First-principles data

tetragonal Al5As4Sb (space group I-4m2) (-0.5% uniaxial strain along [001]) was studied in r2SCAN (remark: without LO-TO splitting), where its highest optical phonon frequency at Γ equals 383 cm-1.
Within HSE06, InGeTe2 (space group R-3m) (+3% biaxial strain in the (0001) plane, other dimensions held) (remark: without LO-TO splitting) is found to have a highest optical phonon frequency at Γ of 137 cm-1.
A15 Ti3Ir (space group Pm-3n) (+2.4% biaxial strain in the (001) plane) was studied in PBEsol (remark: without LO-TO splitting), where its highest optical phonon frequency at Γ equals 334 cm-1.
Within PBEsol, orthorhombic RuB2 (-0.5% biaxial strain in the (100) plane) (remark: without LO-TO splitting) is found to have a highest optical phonon frequency at Γ of 839 cm-1.
Within MACE-MPA-0 (machine-learned potential), orthorhombic Au6LiAg (space group Cmmm) (+1.5% uniaxial strain along [010]) (remark: without LO-TO splitting) is found to have a highest optical phonon frequency at Γ of 238 cm-1.
Within PBEsol, cubic Ru2GaAl (space group Fm-3m) (remark: without LO-TO splitting) is found to have a highest optical phonon frequency at Γ of 324 cm-1.
Within MACE-MPA-0 (machine-learned potential), tetragonal Cu2ScGaS4 (space group I-4) (remark: without LO-TO splitting) is found to have a highest optical phonon frequency at Γ of 333 cm-1.
cubic ZrFeRhGa (space group F-43m) was studied in HSE06 (remark: without LO-TO splitting), where its highest optical phonon frequency at Γ equals 252 cm-1.
Measurements on unstrained GaSe (ε, P-6m2) find a highest zone-centre phonon of 307.8 cm⁻¹ (298 K, A1' mode, Raman). δ-GaSe (+2% uniaxial strain along [1-100]) was studied in rVV10 (remark: without LO-TO splitting), where its highest optical phonon frequency at Γ equals 285 cm-1.
Within r2SCAN, Ta4CuAu2 (space group Cmmm) (on the lattice of Ta4CuNi2) (remark: without LO-TO splitting) is found to have a highest optical phonon frequency at Γ of 376 cm-1.
Experiment gives unstrained Bi (rhombohedral (A7), R-3m) a highest zone-centre phonon of 98 cm⁻¹ (Raman). Within PET-OMat-S (machine-learned potential), Bi-I (+3% uniaxial strain along [1-100], other dimensions held) (remark: without LO-TO splitting) is found to have a highest optical phonon frequency at Γ of 90 cm-1.
Within PBEsol, orthorhombic HgZnSTe (space group I2_12_12_1) (remark: without LO-TO splitting) is found to have a highest optical phonon frequency at Γ of 294 cm-1.
trigonal Ga4In2PSb5 (space group P3m1) (+2.4% biaxial strain in the (11-20) plane, other dimensions held) was studied in MACE-MPA-0 (machine-learned potential) (remark: without LO-TO splitting), where its highest optical phonon frequency at Γ equals 310 cm-1.
rhombohedral Al5P3Sb2 (space group R3m) (-1.5% biaxial strain in the (10-10) plane) was studied in r2SCAN (remark: without LO-TO splitting), where its highest optical phonon frequency at Γ equals 462 cm-1.
tetragonal LaPd3Si (space group P4mm) was studied in PBEsol (remark: without LO-TO splitting), where its highest optical phonon frequency at Γ equals 381 cm-1.
orthorhombic Pb8SSe6Te (space group Cmmm) was studied in PET-OMAD-S (machine-learned potential) (remark: without LO-TO splitting), where its highest optical phonon frequency at Γ equals 168 cm-1.
Mn3Si (space group Fm-3m) (-3.6% uniaxial strain along [001], other dimensions held) was studied in r2SCAN (remark: doubtful; without LO-TO splitting), where its highest optical phonon frequency at Γ equals 407 cm-1.
Within MACE-MPA-0 (machine-learned potential), rhombohedral V3Mo3Sn2 (space group R32) (remark: without LO-TO splitting) is found to have a highest optical phonon frequency at Γ of 216 cm-1.
orthorhombic PtZn2Al (space group Pmmn) was studied in PET-OMAD-S (machine-learned potential) (remark: without LO-TO splitting), where its highest optical phonon frequency at Γ equals 276 cm-1.
rhombohedral In3Ga2As2Sb3 (space group R3m) was studied in GAM (remark: without LO-TO splitting), where its highest optical phonon frequency at Γ equals 222 cm-1.
Within PET-OMAD-S (machine-learned potential), In2GaN2As (space group P3m1) (remark: without LO-TO splitting) is found to have a highest optical phonon frequency at Γ of 515 cm-1.
Experimentally, unstrained LaNbO4 (monoclinic fergusonite, C2/c) has a highest zone-centre phonon of 803.4 cm⁻¹ (powder, 300 K, Raman spectroscopy). scheelite LaNbO4 (+1.5% uniaxial strain along [001]) was studied in PBEsol (remark: without LO-TO splitting), where its highest optical phonon frequency at Γ equals 793 cm-1.
tetragonal CsKIn2Pb2 (space group P4mm) (+3.38% shear strain between [100] and [001]) was studied in HSE06 (remark: without LO-TO splitting), where its highest optical phonon frequency at Γ equals 126 cm-1.
Within PET-OMAD-S (machine-learned potential), tetragonal TaCuGe2 (space group P4/mmm) (remark: without LO-TO splitting) is found to have a highest optical phonon frequency at Γ of 224 cm-1.
Within r2SCAN, orthorhombic HgZn3S2Se2 (space group Amm2) (remark: without LO-TO splitting) is found to have a highest optical phonon frequency at Γ of 297 cm-1.
Within PBEsol, orthorhombic Hf2CuAl (space group Pmmm) (remark: without LO-TO splitting) is found to have a highest optical phonon frequency at Γ of 311 cm-1.
defect chalcopyrite CdAl2Se4 was studied in PET-OMat-S (machine-learned potential) (remark: without LO-TO splitting), where its highest optical phonon frequency at Γ equals 356 cm-1.
Within Stillinger-Weber (force field), trigonal CdHgZn2Se4 (space group P3m1) (+6.75% shear strain between [11-20] and [1-100]) (remark: without LO-TO splitting) is found to have a highest optical phonon frequency at Γ of 322 cm-1.
Within PBEsol+D4, trigonal RbNaTeBr6 (space group P312) (remark: without LO-TO splitting) is found to have a highest optical phonon frequency at Γ of 202 cm-1.
monoclinic CuNbO3 (space group C2/m) (+2% biaxial strain in the (001) plane, other dimensions held) was studied in HSE06 (remark: without LO-TO splitting), where its highest optical phonon frequency at Γ equals 924 cm-1.
Within PBEsol, gamma′-TaCo3 (+0.75% biaxial strain in the (001) plane) (remark: without LO-TO splitting) is found to have a highest optical phonon frequency at Γ of 262 cm-1.
Within MACE-MPA-0 (machine-learned potential), orthorhombic Pb2GeSn (space group Pmm2) (at 1.5 GPa) (remark: without LO-TO splitting) is found to have a highest optical phonon frequency at Γ of 195 cm-1.